First-principles data

r2SCAN+rVV10 run on Sr₂TaN₃ (C2/c, no. 15) finished: volume = 17.5 Å³ per atom; vs experimental value: volume = 17.68 Å³/atom (diffraction)
DFT (r2SCAN) run on RbCo3O6 (C2/m) finished: magnetic moment = 0.00 μB per atom
DFT (r2SCAN) run on Ca₃Ga₂Si₃O₁₂ (Ia3̄d, no. 230) finished: density = 4.14 g/cm³, energy above competing phases = -17 meV/atom, cohesive energy = 6.00 eV/atom
DFT (r2SCAN) run on YTa₂N₄ (Cmcm, no. 63), zinc dissolved at low concentration finished: heat of solution of Zn = 0.89 eV, heat of solution of Zn at saturation = 0.89 eV, change of volume by one atom of Zn = 0.4 Å³
DFT (r2SCAN) run on Zr₈Si (I4/mmm, no. 139) finished: density = 6.43 g/cm³, energy above competing phases = 140 meV/atom, cohesive energy = 5.71 eV/atom, states at Fermi level = 0.88 per eV per atom
r2SCANh run on Mg27Se26S (Fm-3m) finished: calculated band gap = 3.03 eV
r2SCAN+rVV10 run on Sc₁₀Ga₃Sb₃ (P6̄2m, no. 189) (remark: the magnetic order is undecided) finished: magnetic moment = 0.04 μB per atom
DFT (r2SCAN) run on Bi3TaO7 (C2221), (110) surface finished: surface energy = 0.49 J/m²
hybrid DFT (HSE06) run on defect chalcopyrite ZnGa₂Se₄ (I4̄, no. 82) finished: calculated least direct gap = 2.52 eV, calculated band gap with spin-orbit coupling = 2.37 eV; vs experimental value: band gap = 2.2 eV (defect chalcopyrite, 298 K, approximate)
DFT (r2SCAN) run on TiNi6Zn5 (P2/m) finished: density = 8.52 g/cm³, energy above competing phases = 10 meV/atom, cohesive energy = 3.63 eV/atom, states at Fermi level = 0.37 per eV per atom
DFT (r2SCAN) run on MgMn6Sn6 (P6/mmm) finished: formation energy = -0.05 eV per atom
r2SCAN+rVV10 run on Na₂MgBr₂Cl₂ (Pbam, no. 55) finished: formation energy = -1.95 eV per atom
r2SCAN+U run on Li₂NiSiO₄ (Pmn2₁, no. 31) finished: volume = 10.0 Å³ per atom
DFT (PBEsol) run on Co5Al6 (Immm), (011) surface, no spin finished: surface energy = 2.40 J/m²
DFT (PBEsol) run on Ti₃CSe (Cmcm, no. 63) finished: formation energy = -1.00 eV per atom
DFT (r2SCAN) run on PrNi₂Pt₃ (P6/mmm, no. 191) finished: formation energy = -0.67 eV per atom
DFT (r2SCAN) run on MnP-type FeAs (210) (Pnma, no. 62) finished: surface energy = 1.09 J/m²
DFT (r2SCAN) run on Ag₃Au₃In (101̄0) (P6₃/m, no. 176) finished: surface energy = 0.89 J/m²
DFT (r2SCAN) run on BaOs4Sb12 (Im-3) finished: volume = 24.4 Å³ per atom
DFT (r2SCAN) run on Rb3YV2O8 (P-3m1), (01-12) surface finished: surface energy = 0.49 J/m²
r2SCAN+rVV10 run on MgSn₃Br₈ (R3̄m, no. 166) finished: volume = 31.7 Å³ per atom
DFT (r2SCAN) run on NaCuO₂ (C2/m, no. 12) finished: bulk modulus = 74 GPa
DFT (r2SCAN) run on TmAu₄ (231) (I4/m, no. 87) finished: surface energy = 1.16 J/m²
hybrid DFT (HSE06) run on Sc₇WB₂₄O₄₈ (P1, no. 1) finished: calculated band gap = 3.18 eV